DFT results

At the r2SCAN level, BaCa3Se4 in P4/mmm (at 8 GPa) shows a lattice parameter a of 4.184 angstrom, a unit cell dimension c of 11.72 angstrom, a crystal density of 4.642 g/cm^3, an average nearest-neighbor distance of 2.856 angstrom, a min. Ba–1NN distance of 2.959 angstrom and a maximum first-shell bond length around barium of 3.067 angstrom. At the PET-OMat-S (machine-learned potential) level, MoW2N6 in C222 shows an atomic volume of 21 Å3/atom. At the MACE-MPA-0 (machine-learned potential) level, Ga3AlP2Sb2 in Pmm2 (remark: without LO-TO splitting) shows a maximum zone-center phonon frequency (no LO-TO splitting) of 380 cm^-1. At the MACE-MPA-0 (machine-learned potential) level, Zn2OS in I-42d shows an atomic volume of 16 Å3/atom. According to HSE06, Li4CuNI2 in Immm has a minimum optical phonon frequency ω_min at the Γ point (imaginary modes negative) of 55.09 cm^-1. According to PBEsol, Sn2PbSiO8 in Cmmm has a minimum optical phonon frequency ω_min at the Γ point (imaginary modes negative) of 84.66 cm^-1, a mean phonon thermal conductivity κ_ph at a temperature of 300 K of 11.98 W/(m K) and an average lattice thermal conductivity of the isotopically pure crystal at 300 K of 12.12 W/(m K). At the r2SCAN level, Zr2VTiSi4 in Pm shows an electronic DOS in a window of about ±0.2 eV centered on the Fermi energy of 0.468 states/eV per atom. At the r2SCAN level, Ba2CuO2I in R-3m (remark: doubtful) shows a hole eff. mass (directional harmonic avg.) of 5.647 m_e. According to PBEsol, TiTaMoRu3 in P3m1 (remark: without LO-TO splitting) has a maximum zone-center phonon frequency (no LO-TO splitting) of 236 cm^-1. At the r2SCAN level, In2AlAsSb2 in P3m1 shows an atomic volume of 31 Å3/atom. At the HSE06 level, KAuS in Cmcm (remark: doubtful: it relaxed to a cell whose proportions differ from the given one's by over 8%) shows an atomic volume of 29 Å3/atom. When it is measured, the volume is 26.89 Å³/atom (diffraction). According to LDA, CuI in F-43m (on the lattice of CuAt) has a computed minimum vertical band gap of 0.861 eV. As measured, unstrained CuI (F-43m) has a band gap of 3.12 eV. At the r2SCANh+SOC level, In2Ga2AlAs5 in I-4m2 (-1.6% biaxial strain in the (001) plane) shows an atomic volume of 24 Å3/atom. According to DD-r2SCANH, SnH4 in C2/c (at 8 GPa) has a computed minimum vertical band gap of 5.458 eV. At the r2SCAN+D3(BJ) level, VS2 in R-3m (-1.6% biaxial strain in the (0001) plane) shows a minimum optical phonon frequency ω_min at the Γ point (imaginary modes negative) of 259.1 cm^-1. At the PBEsol level, Sc3InN4 in Pmmn shows a minimum optical phonon frequency ω_min at the Γ point (imaginary modes negative) of 95.61 cm^-1, a mean phonon thermal conductivity κ_ph at a temperature of 300 K of 11.27 W/(m K) and an average lattice thermal conductivity of the isotopically pure crystal at 300 K of 11.27 W/(m K). At the PBEsol level, Mg2YRu2 in I4/mmm shows a magnetic moment per atom of 0.2 μB/atom. According to r2SCAN, In4SbPBi2 in I-4 (+3% biaxial strain in the (001) plane, other dimensions held) has an average nearest-neighbor distance of 2.758 angstrom, a min. Sb–1NN distance of 2.886 angstrom and a maximum first-shell bond length around antimony of 2.886 angstrom. According to r2SCAN, MoPt2Zn in P4/mmm has an electronic DOS in a window of about ±0.2 eV centered on the Fermi energy of 0.508 states/eV per atom and an average v_F of 4.979 10⁵ m/s. At the optB88-vdW level, Hf2ZrRh in P4/mmm shows a computed energy gap of 0.0 eV. At the r2SCAN level, Ti3Mo3PdAl in R3 shows an electronic DOS in a window of about ±0.2 eV centered on the Fermi energy of 0.982 states/eV per atom. At the r2SCAN+SOC level, Ta3C2 in P4/mbm shows an electronic DOS in a window of about ±0.4 eV centered on the Fermi energy of 0.382 states/eV per atom. At the HSE06 level, Ba2LaTaO6 in R-3 (+0.8% uniaxial strain along [1-100]) shows an atomic volume of 16 Å3/atom. According to GAM, W3Ta in Pmm2 has an enthalpy of formation of 0.1 eV atom⁻¹. According to r2SCAN, BaTiPb2O6 in P4mm has a hole eff. mass (directional harmonic avg.) of 1.651 m_e. According to PBEsol, Mo2Si3C5 in R3m (+2% biaxial strain in the (0001) plane) (remark: without LO-TO splitting) has a maximum zone-center phonon frequency (no LO-TO splitting) of 817 cm^-1. At the PBEsol level, BaZrSe2 in P63/mmc shows a computed energy gap of 0.0 eV. At the r2SCAN level, CsIrS2 in P-3m1 shows a lattice parameter a of 3.734 angstrom, a unit cell dimension c of 7.548 angstrom, a crystal density of 7.093 g/cm^3 and an average nearest-neighbor distance of 2.675 angstrom. At the LDA level, KHClI in Pm shows an enthalpy of formation of -1.3 eV atom⁻¹. At the HSE06 level, Y3Bi5O4 in C2 shows a computed energy gap of 0.0 eV. At the r2SCAN level, BaZrTe3 in Cmmm shows an atomic volume of 36 Å3/atom. At the PBEsol level, InGa2AlAs2P2 in P2 (remark: doubtful) shows a mean clamped-ion dielectric constant of 11.47 and a directionally averaged long-wavelength refractive index of 3.387.